First-principles data

| compound | symmetry | system | experimental value | functional | remark | result |
|---|---|---|---|---|---|---|
| InBN2 | P-4m2, no. 115 | - | - | PBEsol | - | elastic-constant Debye temperature T_D 649.9 K |
| ordered Sc0.5Al0.5N | P3m1, no. 156 | +2% biaxial strain in (11-20), no Poisson relaxation | - | PBEsol | - | strain energy E_s 10.17 meV/atom; average of the two in-plane principal stresses (tension taken as positive) 6.670 GPa |
| K2PF5 | I4mm, no. 107 | - | - | SevenNet-l3i5 (machine-learned potential) | - | G_VRH 9.36 GPa; Hill Young's modulus E_H 24.30 GPa; stiffness matrix element C11 35.89 GPa; stiffness matrix element C12 8.95 GPa; stiffness matrix element C13 13.63 GPa; stiffness matrix element C33 36.39 GPa |
| LaZnAl | Imma | - | - | SCAN+rVV10 | - | atomic volume 21.2 Å³ per atom |
| KNa2CuO2 | I4/mmm, no. 139 | - | - | r2SCAN | - | wavenumber of the lowest-lying optical phonon at the Brillouin zone centre (negative if imaginary) 89.42 cm-1; average high-frequency dielectric constant 3.258; direction-averaged n(0) 1.805; double refraction (n_e − n_o) 0.055 |
| MgHfIr2 | Fm-3m, no. 225 | - | - | AM05 | - | wavenumber of the lowest-lying optical phonon at the Brillouin zone centre (negative if imaginary) 157.4 cm-1 |
| Sc2InN3 | Pmmm | - | - | PBEsol | - | formation energy -1.30 eV atom⁻¹ |
| SrYAl4 | F-43m, no. 216 | (110) plane strained biaxially by -0.5% | - | OFR2 | - | atomic volume 21.1 Å³ per atom |
| Pd5SiAs | P4/mmm, no. 123 | - | - | HSE06 | - | formation energy -0.56 eV atom⁻¹ |
| MgGa2SnN4 | I-42m, no. 121 | - | - | LDA | - | CBM effective mass 0.15 m0 |
| CsZnSbCl6 | P312 | - | - | r2SCAN | - | atomic volume 33.7 Å³ per atom |
| Ir2CuZn | P4mm, no. 99 | ε = +1.5% along [100], all other strain components zero | - | HSE06 | - | wavenumber of the lowest-lying optical phonon at the Brillouin zone centre (negative if imaginary) 107.7 cm-1 |
| Na2LiTaS4 | P-42m, no. 111 | under uniaxial strain of +1% in the [100] direction | - | PET-OMat-S+D3(BJ) (machine-learned potential) | - | atomic volume 34.3 Å³ per atom |
| Pt5InAs | P4/mmm, no. 123 | - | - | TM | - | average DOS within approximately ±0.2 eV of the Fermi level 0.158 states/eV per atom |
| W2GeSi | Fm-3m | - | - | MS2 | - | average DOS within approximately ±0.2 eV of the Fermi level 1.070 states/eV per atom; mean Fermi speed 4.292 10⁵ m/s |
| HgCu | P-6m2, no. 187 | - | - | PET-OMAD-S (machine-learned potential) | - | formation energy 0.18 eV atom⁻¹ |
| YInGaAlAs4 | Pm, no. 6 | - | - | PBEsol | - | wavenumber of the lowest-lying optical phonon at the Brillouin zone centre (negative if imaginary) 20.08 cm-1 |
| In2Se | P-3m1 | -1% biaxial strain in the (11-20) plane | - | LDA | - | average DOS within approximately ±0.2 eV of the Fermi level 0.299 states/eV per atom; mean Fermi speed 8.973 10⁵ m/s; strain energy E_s 1.331 meV/atom; average of the two in-plane principal stresses (tension taken as positive) -0.880 GPa |
| bcc sulfur hexafluoride | Im-3m, no. 229 | - | SF6 (C2/m): volume 12.64 Å³/atom (diffraction) | PBEsol+D3(BJ) | - | atomic volume 12.1 Å³ per atom |
| HfNbSn2S4Se4 | P-1, no. 2 | - | - | HSE06+D3(BJ) | - | formation energy -0.86 eV atom⁻¹ |
| spinel titanium disulfide | - | - | - | r2SCAN | without LO-TO splitting | ω_max(Γ) 382 cm-1 |
| VWIrAu | Pmmm, no. 47 | - | - | WC | - | average DOS within approximately ±0.2 eV of the Fermi level 0.701 states/eV per atom; mean Fermi speed 3.821 10⁵ m/s |
| Sn4SSeTe2 | R-3m, no. 166 | - | - | LDA | - | computed bandgap 0.00 eV |
| CuNi4Al5 | P4/mmm | - | - | HSE06 | - | average DOS within approximately ±0.2 eV of the Fermi level 0.271 states/eV per atom |
| Pb3ZnSe2Te2 | Amm2, no. 38 | - | - | r2SCAN | doubtful | directional harmonic mean hole mass ⟨1/m_h*⟩⁻¹ 0.901 m0 |
| MgHg2O3 | P-3m1 | - | - | r2SCAN | - | atomic volume 12.7 Å³ per atom |
| CdIn2SiO6 | R3, no. 146 | (0001) plane strained biaxially by +1.5% | - | PBEsol | - | atomic volume 11.6 Å³ per atom |
| ScRh2Pt | P4/mmm, no. 123 | - | - | LDA | - | formation energy -0.79 eV atom⁻¹ |
| InGa3N2As2 | R3m, no. 160 | - | - | PET-MAD-S 1.6 (machine-learned potential) | - | atomic volume 17.8 Å³ per atom |
| Ti2HgCl4 | C2/m, no. 12 | at a pressure of 1 GPa | - | r2SCAN+D3(BJ) | - | atomic volume 23.1 Å³ per atom |
| CsNaPH | P3m1, no. 156 | at a pressure of 1 GPa | - | r2SCAN | - | relative volume change -5.519 % |
| CaBi2S3O | Cm, no. 8 | - | - | HSE06 | - | computed bandgap 1.77 eV |